## filled skutterudite CeRu₄P₁₂, (110) slab, P-terminated, with 2 P beneath, from the bulk band edges
r2SCAN results
EA: 4.48 eV

## BeGeAsP in #9, (110) slab, terminated by a half-occupied layer of As, with Be beneath, from the bulk band edges
r2SCAN results
EA: 3.92 eV

## C₂₈H₂₈CuN₁₄ in #2, (111) slab, H-terminated, with N (out of C₂HN₂), C, H (out of CH), C, HN₂, C (out of CH), CHN, H, H, H, C₂HN (out of C₂HN₂), CH, CH₃ and C₂H₂ beneath, from the bulk band edges
HSE06 results
EA: 2.76 eV

## Ba2SrSb2 in P21/c, (100) surface, ending in Ba over Sb, from the bulk band edges
HSE06 results
EA: 1.90 eV

## rock salt CaSe in #225, (210) slab, CaSe-terminated, with CaSe beneath, from the bulk band edges
r2SCAN+rVV10 results
EA: 2.56 eV
observed: CaSe (Fm-3m): electron affinity 2.32 eV (temperature dependence of conductivity and thermionic emission)

## SiO₂ in #12, (010) slab, O-terminated, with 2 Si beneath, from the bulk band edges
HSE06 results
EA: 1.95 eV
observed: SiO2 (phase not stated): electron affinity 0.9 eV

## Pb3SnTe4 in Pm-3m, (210) surface, ending in half a plane of Pb2Te2 over PbSnTe2, from the bulk band edges
HSE06 results
EA: 3.79 eV

## Al₂(CN₂)₃ in #167, (101̄1) slab, N-terminated, with CN beneath, from the bulk band edges
HSE06 results
EA: 4.11 eV